Calculated properties

| Formula | Symmetry | Theory | Remark | Result | expt. |
|---|---|---|---|---|---|
| TiPdNiSi | F-43m | r²SCAN | - | ρ 7.537 g/cc; mean NN distance 2.584 angstrom; a-axis length 5.967 angstrom; average of the 8 shortest interatomic distances from the Si site 2.584 angstrom | - |
| BAl3N2As2 | Cm | r²SCAN | - | ρ 4.009 g/cc; mean NN distance 1.888 angstrom; a-axis length 12.48 angstrom; cell length b 3.412 angstrom; length of lattice vector c 5.893 angstrom; cell angle beta (conventional cell) 117.1 deg | - |
| TaFeAuAl intermetallic | F-43m | r²SCAN | not the ground state | ρ 12.36 g/cc; mean NN distance 2.719 angstrom; a-axis length 6.279 angstrom; average of the 8 shortest interatomic distances from the Au site 2.719 angstrom | - |
| MoRb3O3F3 | R3 | r²SCAN | - | ρ 4.002 g/cc; mean NN distance 2.173 angstrom; a-axis length 6.480 angstrom; length of lattice vector c 15.65 angstrom; average of the 6 shortest interatomic distances from the Rb site 2.863 angstrom | - |
| PtIrSi (platinum iridium silicide) | F-43m | r²SCAN | - | ρ 15.34 g/cc; mean NN distance 2.444 angstrom; a-axis length 5.644 angstrom; average of the 4 shortest interatomic distances from the Ir site 2.444 angstrom | - |
| L12 Pt3Mn | Pm-3m | r²SCAN | - | ρ 17.80 g/cc; mean NN distance 2.764 angstrom; a-axis length 3.909 angstrom; average of the 12 shortest interatomic distances from the Pt site 2.764 angstrom | a = 3.897 Å (diffraction) |
| Zr3Te2 (zirconium telluride) | I4/mmm | r²SCAN+D3(BJ) | - | ρ 6.912 g/cc; mean NN distance 2.947 angstrom; a-axis length 3.748 angstrom; length of lattice vector c 18.09 angstrom; d_avg (Zr site to first-shell neighbours) 3.267 angstrom | - |
| ordered KTa0.5Nb0.5O3 | R3 | r²SCAN | - | ρ 4.894 g/cc; mean NN distance 2.066 angstrom; a-axis length 5.448 angstrom; length of lattice vector c 17.75 angstrom; mean interatomic distance between niobium and its 6 nearest neighbouring atoms 2.006 angstrom; mean interatomic distance between tantalum and its 6 nearest neighbouring atoms 2.002 angstrom | - |
| WNbO4 (tungsten niobium oxide) | Imm2 | GGA-PBEsol | - | ρ 5.711 g/cc; mean NN distance 1.904 angstrom; a-axis length 4.109 angstrom; cell length b 6.745 angstrom; length of lattice vector c 7.150 angstrom; average of the 5 shortest interatomic distances from the Nb site 1.987 angstrom | - |
| Sc3TaO (scandium tantalum oxide) | Pm-3m | r²SCAN | - | ρ 6.383 g/cc; mean NN distance 2.393 angstrom; a-axis length 4.420 angstrom; average of the 12 shortest interatomic distances from the Ta site 3.125 angstrom | - |
| HgMn3Se2Te2 | P3m1 | r²SCAN | not the ground state | ρ 5.441 g/cc; mean NN distance 2.640 angstrom; a-axis length 4.389 angstrom; length of lattice vector c 14.24 angstrom; average of the 4 shortest interatomic distances from the Mn site 2.664 angstrom | - |
| In3AgAs2Te2 | P-4m2 | r²SCAN | - | ρ 5.707 g/cc; mean NN distance 2.704 angstrom; a-axis length 4.415 angstrom; length of lattice vector c 12.80 angstrom; average of the 4 shortest interatomic distances from the In site 2.713 angstrom | - |
| BaAgZnGa2 intermetallic | I-4m2 | r²SCAN | - | ρ 6.588 g/cc; mean NN distance 2.805 angstrom; a-axis length 4.670 angstrom; length of lattice vector c 10.40 angstrom; average of the 4 shortest interatomic distances from the Ag site 2.675 angstrom | - |
| SiSe2 | I-42d | r²SCAN | - | ρ 3.897 g/cc; mean NN distance 2.289 angstrom; a-axis length 5.887 angstrom; length of lattice vector c 9.147 angstrom; mean interatomic distance between selenium and its 2 nearest neighbouring atoms 2.289 angstrom | SiSe2 (Ibam): density 3.65 g/cm³ |
| NaSe (sodium selenide) | P-62m | r²SCAN | - | ρ 3.366 g/cc; mean NN distance 2.798 angstrom; a-axis length 7.919 angstrom; length of lattice vector c 5.557 angstrom; d_avg (Se site to first-shell neighbours) 2.632 angstrom | NaSe (Li2O2 type, P63/mmc): density 3.35 g/cm³ |
| InHf4C2Se | P-6m2 | r²SCAN | - | ρ 11.55 g/cc; mean NN distance 2.451 angstrom; a-axis length 3.373 angstrom; length of lattice vector c 13.59 angstrom; average of the 6 shortest interatomic distances from the In site 3.136 angstrom | - |
| CeTeH | P6_3/mmc | GGA-PBEsol | - | ρ 7.284 g/cc; mean NN distance 2.626 angstrom; a-axis length 4.074 angstrom; length of lattice vector c 8.525 angstrom; average of the 12 shortest interatomic distances from the Te site 3.174 angstrom | - |
| HfTeH2 | R3m | GGA-PBEsol | - | ρ 9.475 g/cc; mean NN distance 2.237 angstrom; a-axis length 3.555 angstrom; length of lattice vector c 14.80 angstrom; average of the 14 shortest interatomic distances from the Te site 3.042 angstrom | - |
| LuYRu2Si2 (lutetium yttrium ruthenium silicide) | P4mm | r²SCAN | - | ρ 7.727 g/cc; mean NN distance 2.589 angstrom; a-axis length 4.189 angstrom; length of lattice vector c 6.395 angstrom; average of the 10 shortest interatomic distances from the Lu site 3.018 angstrom | - |
| Rb2GeSeTe | P2_1/m | GGA-PBEsol | - | ρ 3.901 g/cc; mean NN distance 2.877 angstrom; a-axis length 9.157 angstrom; cell length b 4.328 angstrom; length of lattice vector c 9.856 angstrom; cell angle beta (conventional cell) 101.2 deg | - |
| Ba3La3AlGa2Si3 | C2 | r²SCAN | - | ρ 4.894 g/cc; mean NN distance 2.926 angstrom; a-axis length 9.625 angstrom; cell length b 12.30 angstrom; length of lattice vector c 6.324 angstrom; cell angle beta (conventional cell) 102.0 deg | - |
| PdAuMg intermetallic | I4mm | r²SCAN | - | ρ 11.05 g/cc; mean NN distance 2.732 angstrom; a-axis length 3.272 angstrom; length of lattice vector c 9.203 angstrom; average of the 12 shortest interatomic distances from the Mg site 2.896 angstrom | - |
| ordered ZnTe0.5S0.5 | Pmc2_1 | r²SCAN | - | ρ 5.065 g/cc; mean NN distance 2.424 angstrom; mean interatomic distance between sulfur and its 4 nearest neighbouring atoms 2.370 angstrom; mean interatomic distance between tellurium and its 4 nearest neighbouring atoms 2.624 angstrom | - |
| Sn4AuPdMg2Ba4 | Imm2 | r²SCAN | - | ρ 5.695 g/cc; mean NN distance 3.037 angstrom; a-axis length 4.797 angstrom; cell length b 20.11 angstrom; length of lattice vector c 8.318 angstrom; average of the 3 shortest interatomic distances from the Pd site 2.720 angstrom | - |